Crystal & Space group & System & Method & Formation enthalpy [eV/atom] & experiment \\
\hline
Mn4Sm2Ba2O11 & P2, no. 3 & - & r2SCAN & -2.78 & - \\
WAsO4 & C2/m, no. 12 & - & r²SCAN+rVV10 & -1.74 & - \\
FeMnSe2I & P21/m, no. 11 & - & r²SCAN+rVV10 & -0.57 & - \\
Zn3IrU2 & Cmcm, no. 63 & - & r2SCAN & -0.24 & - \\
IrZrPtS5 & P2/m, no. 10 & - & r²SCAN+rVV10 & -0.94 & - \\
Ni9CuO10 & P-1, no. 2 & - & r²SCAN+U+rVV10 & -1.17 & - \\
In14Mg4Sb17 & Imm2, no. 44 & - & r²SCAN+rVV10 & -0.23 & - \\
CoMn2Si3 & P21, no. 4 & - & r2SCAN & -0.37 & - \\
InFeZnO4 & P21/c, no. 14 & - & r²SCAN+U & -1.79 & - \\
YbSiBr6 & P-31m, no. 162 & - & r²SCAN+rVV10 & -1.34 & - \\
Cu2MgCaAs2 & P21/m, no. 11 & - & r2SCAN & -0.68 & - \\
Ag2Se & C2/m, no. 12 & spin polarization neglected & HSE06 & -0.18 & Ag2Se (P212121): formation enthalpy = -38 kJ/mol (298 K) \\
Heusler AlTiCo2 & Fm-3m, no. 225 & - & PBEsol & -0.64 & formation enthalpy = -220 kJ/mol (powder, 298 K, high-temperature direct synthesis calorimetry) \\
Ni2SrBaO4 & I4/mmm, no. 139 & - & r2SCAN & -1.91 & - \\
W10O3N15 & Cm & - & HSE06 & -0.59 & - \\
Hf3FeCo2N & Fd-3m & - & r2SCAN & -0.78 & - \\
Sn4AgAs3 & P-43m, no. 215 & - & r²SCAN+rVV10 & 0.06 & - \\
Au2RuSe3 & Pca21 & - & r²SCAN+rVV10 & -0.12 & - \\
BaSnNbN3 & P21/c & - & r2SCAN & -0.87 & - \\
V2MnBiPo2 & P-3m1 & - & r²SCAN+rVV10 & -0.17 & - \\
NiSc3O6 & R3 & - & r²SCAN+U & -3.10 & - \\
Cs2Cu3SbF11 & Cm & - & r²SCAN+U & -2.34 & - \\
MoNbZrN5 & P21, no. 4 & - & r2SCAN & -0.99 & - \\
CoAg6Sn & P3 & - & r2SCAN & 0.06 & - \\
SnGa3Rh6Mn2Zr2 & R3m, no. 160 & - & r2SCAN & -0.70 & - \\
RuBa3P3 & P1, no. 1 & - & r2SCAN & -1.13 & - \\
Hg3AgLi5Sb4 & P-4m2, no. 115 & - & r²SCAN+rVV10 & -0.37 & - \\
MoOBr2 & C2/c, no. 15 & - & HSE06+D3 & -1.05 & - \\
Ti4O3N2 & P4/mmm, no. 123 & - & r2SCAN & -2.34 & - \\
GaAu3ZnSe4 & P2/m, no. 10 & - & r²SCAN+rVV10 & -0.36 & - \\
ordered Rb0.25K0.75Si & P-43n, no. 218 & - & LAK & -0.11 & - \\
AgCd2FeTe4 & I-42m & - & r²SCAN+rVV10 & -0.24 & - \\